Simulation summary

Crystal, Symmetry, System, Theory, Remark, Result, experiment
Ta5Sb4, I4/m, -, r2SCAN+rVV10, -, magnetic moment per atom 0.0 Bohr magnetons per atom, -
Cu3SbTe4, I-42m, -, Boltzmann equation in r2SCAN+rVV10, "without scattering by electrons; metallic, and in good metals electrons carry most of the heat; the lattice part leaves out scattering by electrons, so may be too high", r2SCAN Boltzmann-transport lattice thermal conductivity anisotropy (highest/lowest direction) at 300 K 1.26; smallest eigenvalue of the κL tensor at 300 K (r2SCAN-BTE) 4.99 W/m·K; average lattice thermal conductivity at 300 K (r2SCAN+rVV10) 5.87 W/m·K, Cu3SbTe4 (phase not stated): thermal conductivity 5 W/(m K) (300 K)
CoS6Ti3, "R-3, No. 148", -, DFT (r2SCAN), -, V/N 17 A^3/atom, -
ordered Ge0.125Si0.875, "P-43m, No. 215", -, DFT (r2SCAN), -, ΔHf 0.0 eV per atom, -
In2P4SnZn, "I-42m, No. 121", temperature: 300, DFT-PBEsol, -, "κ_lat,c (300 K, BTE, PBEsol) 38.53 W/m·K", -
Ca3MgTe4(201) surface, "Cmmm, No. 65", -, DFT (r2SCAN), -, surface formation energy 0.3 J/m2, -
Mn6RhRu, "P4/mmm, No. 123", -, DFT (r2SCAN), -, ΔHf -0.2 eV per atom, -
CaRe2Si2, "Imma, No. 74", -, DFT (r2SCAN), -, ΔHf -0.4 eV per atom, -
YGa3, P63/mmc, -, "phonons alone in r2SCAN, at 300 K", -, electron MFP at 300 K 11.0 nm; intrinsic (phonon-limited) resistivity ρ at 300 K 19.06 μΩ-cm, -
Zr2CO, R-3m, -, "phonons alone in r2SCAN, at 300 K", -, "electron mean free path λ at 300 K (r2SCAN, with any SOC correction) 7.6 nm; intrinsic (phonon-limited) resistivity ρ at 300 K 16.91 μΩ-cm", -
Gd2H4S, "R-3m, No. 166", -, hybrid DFT (HSE06), -, theoretical energy gap 2.0 eV, -
AlCe3, "Pm-3m, No. 221", -, DFT (r2SCAN), -, density ρ 6.97 g/cm³; energy relative to competing phases -16 meV per atom; atomization energy per atom 4.11 eV per atom; electronic density of states at the Fermi level N(EF) 1.62 per eV per atom, "AlCe3 (hexagonal, P63/mmc): density 6.342 g/cm³ (X-ray density)"
Pd4Au, Immm, -, G0W0@r2SCAN, -, G0W0 quasiparticle lifetime of electrons 2 eV above the Fermi level 7.0 fs; G0W0 electron inelastic mean free path at 2 eV 8.4 nm; G0W0 electron inelastic mean free path at 5 eV 2.9 nm; τh at 2 eV (G₀W₀) 1.6 fs; inelastic mean free path (IMFP) of 2 eV holes from G₀W₀ 0.5 nm, -
BaO4Y2, "Pnma, No. 62", -, DFT (r2SCAN), -, "phonon thermal conductivity κph in the direction where it is highest, from the Boltzmann equation with r2SCAN at 300 K 8.65 W/m·K", -
CdSe3Zn2, "Cc, No. 9", -, DFT (r2SCAN), -, ΔHf -0.8 eV per atom, -
Cd2K3O6Sb, "C2/m, No. 12", -, DFT (r2SCAN), -, ΔHf -1.6 eV per atom, -
Al3NiZr2(20-25) surface, "R-3m, No. 166", nonmagnetic calculation, DFT-PBEsol, -, surface formation energy 2.1 J/m2, -
Mn7ZnN2, P4/mmm, -, r2SCAN+DMFT at 600 K with no U on the anions and a fixed double counting, -, "daylight transmittance of a 10 nm film of the metal from dynamical mean-field theory 26 %; PM-phase bandgap Eg in the DMFT calculation of optical spectra 0.0 eV; ratio of DMFT to DFT optical spectral weight up to 0.5 eV 68 %; α(5000 nm) from DMFT 22.5 per μm; DMFT-calculated reflectivity R at λ = 5000 nm 80 %; solar-weighted absorptance of a smooth, flat surface from dynamical mean-field theory 41.9 %", -
AgAlTe2, "I-42d, No. 122", "gap: HSE06, wavelength: 334, period: 90, width: 27, height: 137", "Meep, on r2SCAN with the gap of HSE06", -, polarization contrast ratio of the wire grid at a wavelength of 334 nm 19.7 dB; optical transmittance of the wire grid at a wavelength of 334 nm 71 %, -
K2Te2Zn, "Ibam, No. 72", "temperature: 600, carriers: electrons, doping: 19", DFT (r2SCAN), -, "μe (AMSET, 600 K, second-best axis) 4 cm² V⁻¹ s⁻¹; relative contribution of polar optical phonons to electron scattering in the pure crystal at 600 K 99 %; inverse electron lifetime due to polar phonons in the impurity-free crystal at 600 K 505.3 per ps; AMSET-calculated mobility at 600 K for an electron concentration of 10¹⁹ cm⁻³ 3 cm² V⁻¹ s⁻¹; electrical conductivity at an electron concentration of 10¹⁹ cm⁻³ and 600 K (AMSET) 5 S/cm; maximum n-type power factor along the best axis at 600 K (AMSET) 5.4 μW/(cm K²)", -
Er5N8Zr3, "R-3m, No. 166", -, "phonons alone in r2SCAN, at 300 K", -, "electron mean free path λ at 300 K (r2SCAN, with any SOC correction) 9.8 nm; intrinsic (phonon-limited) resistivity ρe-ph at T = 300 K (r²SCAN plus SOC correction, if any) 14.71 μΩ-cm", -
H4Ni3O5(101) surface, "Pnma, No. 62", -, r2SCAN+U, -, valence band maximum below the vacuum level 3.5 eV, -
AsMgPSn(013) surface, "I212121, No. 24", -, DFT (r2SCAN), -, surface formation energy 0.8 J/m2, -
N4Y5, "P-3m1, No. 164", -, DFT (r2SCAN), -, theoretical energy gap 0.0 eV, -
SbPO4, P21/c, (100) surface, r2SCAN+rVV10, -, valence band maximum below the vacuum level 6.6 eV, -
wolframite-type MgWO4, P2/c, -, DFT (r2SCAN), -, "r2SCAN phonon thermal conductivity in the a direction at 300 K from Boltzmann transport theory 6.89 W/m·K; component of the lattice thermal conductivity tensor along b at 300 K (DFT-r2SCAN, BTE) 5.27 W/m·K; c-axis κ_lat at 300 K from first-principles Boltzmann transport (r²SCAN) 10.17 W/m·K; mean free path above which phonons carry half of the heat at 300 K (Boltzmann transport, r²SCAN) 29.9 nm; isotope-pure κph at T = 300 K, averaged over directions (BTE, r2SCAN) 7.52 W/m·K; relative weight of four-phonon processes in the scattering of heat-conducting phonons at 300 K (r2SCAN Boltzmann transport) 4.6 %", -
CaF6Pt, "R-3, No. 148", -, optB86b-vdW, -, V/N 14 A^3/atom, volume 14.64 Å³/atom (diffraction)
Ge2NiY3Zn3, "P-62m, No. 189", -, anisotropic Eliashberg theory in PBEsol, -, anisotropic Eliashberg Tc 0.0 K, -
Bi24O33(PO4)2, P222, -, DFT (r2SCAN), -, V/N 16 A^3/atom, -
G-La2O7Si2, "P21/c, No. 14", -, "MPB, on r2SCAN with the gap of HSE06", -, lower wavelength bound of a waveguide's anomalous-dispersion regime 582 nm, -
AlAsO3, "R-3, No. 148", -, DFT (r2SCAN), -, compression modulus 43 GPa, -
Hf4N3, "C2/m, No. 12", -, DFT (r2SCAN), -, ΔHf -1.7 eV per atom, -